Formula, Space group, System, Theory, Remark, Result, experiment
niggliite (PtSn), -, -, r2SCAN meta-GGA, -, a 4.137 Å; unit-cell edge length c 5.478 Å; density ρ 12.83 g/cc; mean distance to the closest neighbouring atom 2.746 Å, "a = 4.103, c = 5.428 Å (diffraction), density = 13.18 g/cm³ (niggliite, nickeline group)"
AuP, Imma, -, DFT (PBEsol), -, a 3.247 Å; cell parameter along the b axis 8.971 Å; unit-cell edge length c 5.534 Å; density ρ 9.391 g/cc; mean distance to the closest neighbouring atom 2.265 Å, -
Zr3SSe5, P3m1, under 1 GPa, r2SCAN+D3(BJ), -, a 3.749 Å; unit-cell edge length c 17.99 Å; density ρ 5.313 g/cc; mean distance to the closest neighbouring atom 2.654 Å; distance from zirconium to the closest atom in its first coordination shell 2.562 Å; longest Zr bond length in the first coordination shell 2.693 Å, -
FeC2N2S2, P-1, -, rVV10, -, a 5.588 Å; density ρ 2.611 g/cc; mean distance to the closest neighbouring atom 1.417 Å, -
CrFe2Si, I4/mmm, -, DFT (PBEsol), doubtful: a label or description may not fit the structure that was computed, a 3.813 Å; unit-cell edge length c 5.801 Å, -
L12 Fe3Pt, -, -, r2SCAN meta-GGA, -, a 3.745 Å; density ρ 11.47 g/cc; mean distance to the closest neighbouring atom 2.648 Å, "a = 3.73 Å (L1_2, ordered, below 850 C)"
Ga4NPAs2, Pm, -, r2SCAN meta-GGA, -, "a 6.165 Å; cell parameter along the b axis 3.757 Å; unit-cell edge length c 6.518 Å; density ρ 5.210 g/cc; mean distance to the closest neighbouring atom 2.189 Å; ∠(a, c) of the conventional cell 90.38 °", -
CsTlCu2Br3Cl, P1, biaxially strained by -1.2% in the (001) plane, r2SCAN meta-GGA, -, a 6.669 Å; cell parameter along the b axis 6.960 Å; unit-cell edge length c 7.221 Å; density ρ 4.545 g/cc; mean distance to the closest neighbouring atom 2.473 Å; distance from chlorine to the closest atom in its first coordination shell 2.125 Å, -